First-principles data

Task: estimate the PBEsol result for C2MoSiTi2 (P-6m2, No. 187) (remark: without LO-TO splitting).
Answer: top optical phonon 675 cm-1

Q: What does rVV10 give for S6Se2Zr (C2/m, No. 12) (remark: without LO-TO splitting)?
A: The top optical phonon is 321 cm-1.

Task: estimate the r2SCAN result for IrNb2Pt5 (I4/mmm, No. 139) (-2% uniaxial strain parallel to [100]).
Answer: volume 15 Å³/atom

Task: estimate the PBEsol result for RuAsO4 (I41md).
Answer: density of states within about 0.4 eV of the Fermi level 0.394 states/eV per atom, shear modulus (Hill average) 106.3 GPa, Young's modulus (Hill average) 271.9 GPa, elastic constant C11 421.0 GPa, elastic constant C12 42.01 GPa and elastic constant C13 111.4 GPa

Q: What does vdW-DF3-opt2 give for AgAu2In2Ni (C2, No. 5) ((010)-plane biaxial strain: +1%)?
A: The theoretical band gap is 0.0 eV.

Task: estimate the MS-B86bl result for LuO (P6_3/mmc, No. 194) (in the ScO lattice).
Answer: density of states within about 0.2 eV of the Fermi level 0.269 states/eV per atom

Task: estimate the PBEsol result for ordered Zn0.5Cd0.5S (P4/mmm, No. 123).
Answer: density of states within about 0.4 eV of the Fermi level 0.216 states/eV per atom and highest zone-centre vibration of the computed cell 291.8 cm⁻¹

Task: estimate the BEEF-vdW result for ordered Hg0.4Zn0.6Se0.8Te0.2 (R3m, No. 160) (at a pressure of 4 GPa).
Answer: volume 26 Å³/atom

Task: estimate the PET-OMat-S (machine-learned potential) result for BiGaIn2P2 (Cm, No. 8).
Answer: energy of formation -0.1 eV/atom

Q: What does PET-OMat-S+D3(BJ) (machine-learned potential) give for Ca3O6Se (R-3, No. 148)?
A: The lowest optical phonon at the zone centre (negative if imaginary) is 129.2 cm⁻¹.

Task: estimate the PBEsol result for TiOsIrIn (F-43m).
Answer: density of states within about 0.2 eV of the Fermi level 0.300 states/eV per atom, mean Fermi velocity 1.786 10⁵ m/s, shear modulus (Hill average) 107.4 GPa, Young's modulus (Hill average) 280.5 GPa, elastic constant C11 352.4 GPa and elastic constant C12 185.7 GPa

Task: estimate the r2SCAN result for Cd2Mg4Se5Te (P1, No. 1).
Answer: static permittivity 8

Task: estimate the HSE06 result for Ag2Cu3Al3 (R32).
Answer: lowest optical phonon at the zone centre (negative if imaginary) 36.70 cm⁻¹

Q: What does r2SCAN+D3(BJ)-ATM give for GeO4Sr2 (Fddd, No. 70)?
A: The volume is 16 Å³/atom.

Q: What does HSE06 give for ordered ZrTa1.5Nb1.5O6 (P1, No. 1) (remark: doubtful: it includes the strain energy of another functional's geometry)?
A: The energy of mixing from ZrNb3O6 and ZrTa3O6 in the R-3 structure is -4.564 meV/atom.

Task: estimate the PBEsol result for Li2Na2O4Sn (C2/m, No. 12) (-1.5% uniaxial strain parallel to [100]).
Answer: theoretical band gap 2.2 eV

Q: What does PBEsol give for GeZn2 (Fm-3m, No. 225) (in the Zn2Si lattice)?
A: The lowest optical phonon at the zone centre (negative if imaginary) is 146.5 cm⁻¹.

Task: estimate the WC result for ordered Ti0.5Zr0.5Ni (Amm2, No. 38) (in the ScZrNi2 lattice).
Answer: density of states within about 0.2 eV of the Fermi level 0.981 states/eV per atom and mean Fermi velocity 2.420 10⁵ m/s

Task: estimate the SCAN result for beta-AgMgSb ((100)-plane biaxial strain: +0.75%).
Answer: density of states within about 0.2 eV of the Fermi level 0.119 states/eV per atom, energy relative to the unstrained cell 0.842 meV/atom and mean in-plane stress, positive in tension 0.834 GPa

Task: estimate the r2SCAN result for ordered Sn0.4Si0.1Ge0.5 (R3m, No. 160).
Answer: theoretical band gap 0.0 eV

Task: estimate the r2SCAN result for PbS2 (I4/mcm, No. 140) (+2.4% uniaxial strain parallel to [100]).
Answer: volume 24 Å³/atom

Q: What does HSE06 give for Sn3As2Se3S3 (P1)?
A: The energy of formation is -0.2 eV/atom.

Task: estimate the LDA result for Heusler ScPd2In (Fm-3m).
Answer: volume 16 Å³/atom

Task: estimate the RS-DDH result for Na6OSI2 (Fm-3m).
Answer: theoretical band gap 4.2 eV

Q: What does revTPSS give for Ag2Ga2La (I4/mmm, No. 139)?
A: The theoretical band gap is 0.0 eV.

Q: What does r2SCAN+SOC give for Ni2Si2Y (I4/mmm, No. 139)?
A: The density of states within about 0.2 eV of the Fermi level is 0.585 states/eV per atom.

In experiments on Cd0.5Ca0.5O (alloy, Fm-3m), the optical gap is 2.83 eV.
Q: What does HSE06 give for CaCdO2 (P3_121, No. 152)?
A: The theoretical band gap is 2.9 eV.

Task: estimate the HSE06 result for InGaAlN3 (Cm).
Answer: theoretical smallest direct gap 2.468 eV

Q: What does PBEsol give for Ga5IrLa (P4/mmm, No. 123) (in the LaCoGa5 lattice) (remark: without LO-TO splitting)?
A: The top optical phonon is 249 cm-1.

Q: What does HISS give for MoCu (P63/mmc)?
A: The volume is 15 Å³/atom.

Q: What does MACE-MPA-0 (machine-learned potential) give for AuPdSi2Sr (I-4m2, No. 119) (+2.4% [110] uniaxial strain, lateral dimensions fixed) (remark: without LO-TO splitting)?
A: The top optical phonon is 297 cm-1.

Q: What does r2SCAN give for ordered Nb0.5Ta0.5W2 (Cmmm, No. 65)?
A: The energy of formation is -0.1 eV/atom.